Computed values

Crystal, Symmetry, System, Functional, Result, measured
A15 Nb3Os, Pm-3n, "under uniaxial strain of +2% in the [001] direction, other dimensions fixed", SevenNet-l3i5 (machine-learned potential), "energy relative to the unstrained cell 6.340 meV/atom; uniaxial stress, positive in tension 5.718 GPa", -
ordered Hf0.25Zr0.75Se2, Cmmm, -, r²SCAN, volume 24 Å³ per atom, -
GaAlAsSb, P3m1, -, PBE, bulk modulus 55 GPa, -
Ge2Bi2Te5, Cm, -, PBEsol, calculated smallest direct gap 0.376 eV, -
AlTaO4, C2/m, -1.5% uniaxial strain along [010], PBE, volume 12 Å³ per atom, unstrained AlTaO4 (C2/m): volume 11.73 Å³/atom (diffraction)
Ni2InSb, Pmn21, "under uniaxial strain of -3% in the [010] direction, other dimensions fixed", PBEsol, "density of states within about 0.2 eV of the Fermi level 0.339 states/eV per atom; energy relative to the unstrained cell 7.936 meV/atom; uniaxial stress, positive in tension -5.227 GPa", -
AuAlAsI, R3m, -, SCAN, energy of formation -0.3 eV per atom, -
Cd2Ta3, P4/mbm, -, LDA, energy of formation 0.7 eV per atom, -